First-principles data

Task: estimate the PBEsol result for NbVMo4 (P21/m) (+2.4% biaxial strain in the (001) plane).
Answer: electronic density of states near the Fermi level (within about 0.4 eV) 0.603 states/eV per atom and mean biaxial stress (tension positive) 8.841 GPa

Q: What does vdW-DF3-opt2 give for K7CuO4 (Imm2)?
A: The electronic density of states near the Fermi level (within about 0.4 eV) is 0.401 states/eV per atom.

Q: What does PBEsol give for Mn7Pd9 (No. 139) (remark: not the ground state)?
A: The electronic density of states near the Fermi level (within about 0.4 eV) is 0.485 states/eV per atom, the near-E_F spin polarization is -19.83 % and the highest spin magnetic moment among all atomic sites is 3.897 μ_B.

Q: What does LDA give for Mg2Ge3ZnS6 (P2/m) (at 6 GPa)?
A: The electronic density of states near the Fermi level (within about 0.4 eV) is 0.065 states/eV per atom.

Task: estimate the PBEsol result for TaPt6Pb (No. 38) (under biaxial strain of +1% in the (100) plane, other dimensions fixed).
Answer: electronic density of states near the Fermi level (within about 0.4 eV) 0.534 states/eV per atom, elastic strain energy 4.574 meV/atom and mean biaxial stress (tension positive) 4.355 GPa

Task: estimate the HSE06 result for Sc3HfAg4 (No. 123).
Answer: electronic density of states near the Fermi level (within about 0.4 eV) 0.671 states/eV per atom

Q: What does GFN1-xTB (tight binding) give for Zr2NbPtS8 (No. 44)?
A: The electronic density of states near the Fermi level (within about 0.4 eV) is 0.760 states/eV per atom.

Q: What does PBEsol+SOC give for Cr2GaN (No. 160) (alternating spin-up and spin-down (11-20) planes)?
A: The electronic density of states near the Fermi level (within about 0.4 eV) is 0.827 states/eV per atom, the highest spin magnetic moment among all atomic sites is 1.380 μ_B, the maximum absolute site-resolved orbital moment m_orb is 0.009 μ_B and the energy difference ΔE relative to the ferromagnetically initialised solution is -24.97 meV per Cr atom.
In experiments on Cr2GaN (P63/mmc), the ordered moment is 1.56 μB (for Cr, 6 K, neutron powder diffraction).

Q: What does SCAN+rVV10 give for TiW2AlC2 (P63/mmc) (+3% biaxial strain in the (0001) plane)?
A: The electronic density of states near the Fermi level (within about 0.4 eV) is 0.436 states/eV per atom.

Q: What does PBEsol give for Fe6PdPt3Ni4 (P1)?
A: The electronic density of states near the Fermi level (within about 0.4 eV) is 1.036 states/eV per atom, the near-E_F spin polarization is -38.78 % and the highest spin magnetic moment among all atomic sites is 2.813 μ_B.

Task: estimate the PBEsol result for Ag2ZnSnS4 (No. 3).
Answer: electronic density of states near the Fermi level (within about 0.4 eV) 0.298 states/eV per atom and E − E(P-42c ordering) 102.5 meV/atom

Q: What does vdW-DF-cx give for Sn6Ge5C (No. 156)?
A: The electronic density of states near the Fermi level (within about 0.4 eV) is 0.228 states/eV per atom.

Task: estimate the r2SCAN result for Al4Zr2C5 (No. 166) (+1.5% uniaxial deformation along [1-100], cell otherwise fixed).
Answer: electronic density of states near the Fermi level (within about 0.4 eV) 0.151 states/eV per atom, elastic strain energy 3.199 meV/atom and longitudinal stress in uniaxial tension (+) or compression (−) 5.699 GPa

Task: estimate the PBEsol result for ordered Zr0.5Ti2.5S4 (No. 65) (uniaxial [001] strain of +1.5%).
Answer: electronic density of states near the Fermi level (within about 0.4 eV) 0.680 states/eV per atom and longitudinal stress in uniaxial tension (+) or compression (−) 2.195 GPa

Task: estimate the PBEsol result for NbZrN2 (C2/m).
Answer: electronic density of states near the Fermi level (within about 0.4 eV) 0.390 states/eV per atom

Q: What does rev-vdW-DF2 give for Zr3TaSe8 (No. 164)?
A: The electronic density of states near the Fermi level (within about 0.4 eV) is 0.290 states/eV per atom.

Task: estimate the TM result for PbSn2HgSe4 (No. 65) (remark: doubtful).
Answer: electronic density of states near the Fermi level (within about 0.4 eV) 0.199 states/eV per atom

Task: estimate the LDA result for Sn2PN3 (No. 4).
Answer: electronic density of states near the Fermi level (within about 0.4 eV) 0.162 states/eV per atom

Q: What does r2SCAN give for CuNiAl12 (No. 148) (uniaxial [11-20] strain of -1%)?
A: The electronic density of states near the Fermi level (within about 0.4 eV) is 0.376 states/eV per atom.

Task: estimate the TASK result for PtNi7Ge4 (P-3m1).
Answer: electronic density of states near the Fermi level (within about 0.4 eV) 0.497 states/eV per atom

Q: What does mBEEF give for W2Pt2AlCu (No. 11) (under biaxial strain of -3% in the (001) plane, other dimensions fixed)?
A: The electronic density of states near the Fermi level (within about 0.4 eV) is 0.466 states/eV per atom.

Q: What does PBEsol give for Y3Ni4As4 (No. 71)?
A: The electronic density of states near the Fermi level (within about 0.4 eV) is 0.529 states/eV per atom, the shear modulus (VRH average) is 66.61 GPa, the polycrystalline Young's modulus (Hill) is 169.9 GPa, the ν_H is 0.276, the longitudinal sound velocity v_l (polycrystalline) is 5.443 km/s and the isotropic aggregate V_S is 3.029 km/s.

Task: estimate the PBEsol result for Zr4TiNbN6 (No. 38).
Answer: electronic density of states near the Fermi level (within about 0.4 eV) 0.337 states/eV per atom

Q: What does vdW-DF2 give for CoFe3N4 (No. 42)?
A: The electronic density of states near the Fermi level (within about 0.4 eV) is 0.610 states/eV per atom.

Task: estimate the r2SCAN result for HfZrCu2Ga2 (No. 187) (P-6m2-ordered, unlike-pair fraction 75%).
Answer: electronic density of states near the Fermi level (within about 0.4 eV) 0.468 states/eV per atom

Q: What does LDA give for Cu2CoS3 (Pmmn) (-0.5% uniaxial strain along [001])?
A: The electronic density of states near the Fermi level (within about 0.4 eV) is 0.691 states/eV per atom.

Task: estimate the PBEsol result for Mg2Sc2Pd3Pt9 (No. 8) (Cm-ordered, unlike-pair fraction 42%).
Answer: electronic density of states near the Fermi level (within about 0.4 eV) 0.756 states/eV per atom and E − E(I4/mmm ordering) 1.027 meV/atom

Q: What does TM give for ordered Sn3Te0.5Se0.5 (No. 25) (biaxially strained by +0.8% in the (010) plane) (remark: doubtful)?
A: The electronic density of states near the Fermi level (within about 0.4 eV) is 0.404 states/eV per atom.

Task: estimate the HSE06+D3(BJ) result for Mo2Re2S5TeSe2 (No. 6) (uniaxial [100] strain of +1%).
Answer: electronic density of states near the Fermi level (within about 0.4 eV) 0.308 states/eV per atom, elastic strain energy 0.823 meV/atom and longitudinal stress in uniaxial tension (+) or compression (−) 1.496 GPa

Q: What does HSEsol give for Ti3ZrRu4 (C2/m) (on the lattice of Hf3ZrRu4)?
A: The electronic density of states near the Fermi level (within about 0.4 eV) is 0.184 states/eV per atom.

Q: What does GFN1-xTB (tight binding) give for NbWZr2S8 (No. 156)?
A: The electronic density of states near the Fermi level (within about 0.4 eV) is 0.444 states/eV per atom.

Q: What does PBEsol give for MgV2O4 (No. 227) (using the MgCo2O4 cell parameters)?
A: The electronic density of states near the Fermi level (within about 0.4 eV) is 0.546 states/eV per atom, the near-E_F spin polarization is 44.57 %, the shear modulus (VRH average) is 23.29 GPa, the polycrystalline Young's modulus (Hill) is 67.73 GPa, the elastic modulus C11 is 258.1 GPa and the elastic modulus C12 is 241.6 GPa.